Within PBE, δ′-NbN (ε_[0001] = +3%, uniaxial) (remark: without LO-TO splitting) is found to have an ω$_{max}$(Γ) of 605 cm^-1. Within PBEsol, CdCrO$_4$ (space group I4$_1$/amd, tetragonal) (remark: doubtful: the cell is unstable against strain in DFT) is found to have a C$_{11}$ of 177.0 GPa, a C$_{12}$ of 55.49 GPa, a C$_{13}$ of 83.10 GPa, a C$_{33}$ of 156.7 GPa and a C$_{44}$ of -100.5 GPa. hexagonal LaBr$_3$ was studied in PBE0, where its computed smallest direct gap equals 5.340 eV. When it is measured, the band gap is 5.9 eV. Within PET-OMAD-S (machine-learned potential), orthorhombic BaF$_2$ (space group Pnma, orthorhombic) is found to have a volume per atom of 17.6 Å3/atom. Experimentally, BaF2 (Fm-3m) has a volume of 19.86 Å³/atom (diffraction). Si3P4 (space group I-43d) was studied in revPBE, where its N(E) within ~0.4 eV of E$_F$ equals 0.287 states/eV per atom. Within PBE, Rb$_2$AgTiF$_6$ (space group Fm$\bar{3}$m, cubic) is found to have a computed electronic band gap of 0.00 eV. Within PBEsol, Si2GeC (space group P-4m2) is found to have a formation enthalpy of 0.29 eV per atom. Within optB88-vdW, Hf$_3$NbO$_8$ (space group Pmm2, orthorhombic) is found to have a computed electronic band gap of 0.00 eV.